Q: What does r2SCAN give for HgInLiPb (P2/m)?
A: The theoretical density is 8.97 g/cm3, the energy relative to competing phases is 77 meV atom⁻¹, the cohesive energy per atom is 1.94 eV atom⁻¹ and the D(E_F) is 0.35 per eV per atom.

Task: estimate the r2SCAN result for FHfN (Cc).
Answer: calculated bandgap 2.6 eV

Q: What does HSE06 give for ordered Cs₀.₅Rb₀.₅Cl (P4/mmm)?
A: The calculated min. direct gap is 6.63 eV.

Task: estimate the r2SCAN+rVV10 result for platinum tetrafluoride (C2/c) (ISPIN = 1).
Answer: modulus of rigidity 15.6 GPa and E 40 GPa

Q: What does r2SCAN+rVV10 give for copper bismuth oxide (I422)?
A: The average volume per atom is 15 Å³ per atom.
As measured, Bi2CuO4 (P4/ncc) has a volume of 15.03 Å³/atom (290 K, diffraction).

Task: estimate the PBE result for cubic nickel diarsenide.
Answer: ΔE_f -0.2 eV atom⁻¹

Task: estimate the r2SCAN result for PdPt₃S₄ (P4₂/m).
Answer: modulus of rigidity 50 GPa and E 136 GPa

Q: What does r2SCAN+rVV10 give for anti-Ruddlesden-Popper Ca₄OP₂?
A: The ΔE_f is -1.9 eV atom⁻¹.

Task: estimate the r2SCAN+U result for VOF2 (Pna21).
Answer: theoretical density 3.42 g/cm3
When VOF2 (phase not stated) is measured, the density is 3.396 g/cm³ (293 K, pycnometry).

Task: estimate the r2SCAN+rVV10 result for mercuric oxide (P6₃/mmc).
Answer: ΔE_f -0.3 eV atom⁻¹
Experiment gives HgO (yellow, Pnma) a formation enthalpy of -90 kJ/mol, or -0.466 eV/atom (298 K).

Q: What does r2SCAN give for KCu3RuSe4 (P2)?
A: The average volume per atom is 24 Å³ per atom.

Q: What does r2SCAN give for MoBe4C3 (P63/mmc)?
A: The modulus of rigidity is 248 GPa and the E is 560 GPa.

Task: estimate the r2SCAN result for Co₃Mn₂Ni₉P₇ (P6̄).
Answer: theoretical density 7.19 g/cm3, energy relative to competing phases 29 meV atom⁻¹, cohesive energy per atom 4.63 eV atom⁻¹ and D(E_F) 0.58 per eV per atom

Task: estimate the r2SCAN result for CuLiNiSn (F4̄3m).
Answer: net magnetic moment μ 0.0 μ_B/atom

Task: estimate the r2SCAN+rVV10 result for KVO2 (I-42d).
Answer: ΔE_f -2.3 eV atom⁻¹

Q: What does r2SCAN give for AgCd₂F₃Na₂O₂ (I4mm)?
A: The calculated bandgap is 0.2 eV.

Q: What does r2SCAN+D4 give for BiF₇Xe (P2₁/m)?
A: The lattice energy is 80.2 kJ mol⁻¹.

Q: What does HSE06 give for BaSSe₂Ti (Cmc2₁)?
A: The calculated min. direct gap is 0.29 eV.

Q: What does r2SCAN give for HfMn₄Ta (F4̄3m)?
A: The ΔE_f is -0.1 eV atom⁻¹.

Q: What does r2SCAN+rVV10 give for Bi3InO5Te (Pc)?
A: The theoretical density is 8.77 g/cm3, the energy relative to competing phases is 47 meV atom⁻¹ and the cohesive energy per atom is 3.98 eV atom⁻¹.

Task: estimate the derived from G0W0 with the Bethe-Salpeter equation (from r2SCAN) result for NaORb (P4/nmm).
Answer: calculated absolute deviation of the optical gap from 3.9 eV 0.31 eV

Q: What does r2SCAN give for AlZr₂ (I4/mmm)?
A: The average volume per atom is 21 Å³ per atom.

Task: estimate the r2SCAN result for N₂NaP (R3̄m).
Answer: net magnetic moment μ 0.0 μ_B/atom

Q: What does r2SCAN give for C₂ScV (R3̄m) (ISPIN = 1)?
A: The theoretical density is 4.77 g/cm3, the cohesive energy per atom is 6.55 eV atom⁻¹ and the D(E_F) is 0.178 per eV per atom.

Task: estimate the r2SCANh result for NbO₆Ra₂Y (Fm3̄m).
Answer: ΔE_f -3.3 eV atom⁻¹

Task: estimate the r2SCAN result for InNaPt₆Zn₄ (Cmmm).
Answer: average volume per atom 15 Å³ per atom

Q: What does r2SCAN give for NiSc₆Te₂ (P6̄2m) (remark: the magnetic order is undecided)?
A: The net magnetic moment μ is 0.1 μ_B/atom.

Task: estimate the r2SCAN result for Bi₂LuMg₂Rh₅ (R3̄m).
Answer: theoretical density 11.19 g/cm3, cohesive energy per atom 4.41 eV atom⁻¹ and D(E_F) 0.52 per eV per atom

Task: estimate the r2SCAN+rVV10 result for AuBr₄Cu (P1̄).
Answer: average volume per atom 28 Å³ per atom

Task: estimate the r2SCAN result for B₂CoNb₂Rh (P2₁/m).
Answer: ΔE_f -0.6 eV atom⁻¹

Q: What does r2SCAN give for Ag₂CsH₄Rb (I4̄)?
A: The theoretical density is 4.90 g/cm3, the energy relative to competing phases is 13 meV atom⁻¹ and the cohesive energy per atom is 2.18 eV atom⁻¹.

Q: What does the learned potential PET-MAD give for PtRhSi₂Y (P4/nmm)?
A: The MLIP energy of the lowest competing structure found relative to the crystal (both relaxed with the same MLIP) is 25 meV atom⁻¹.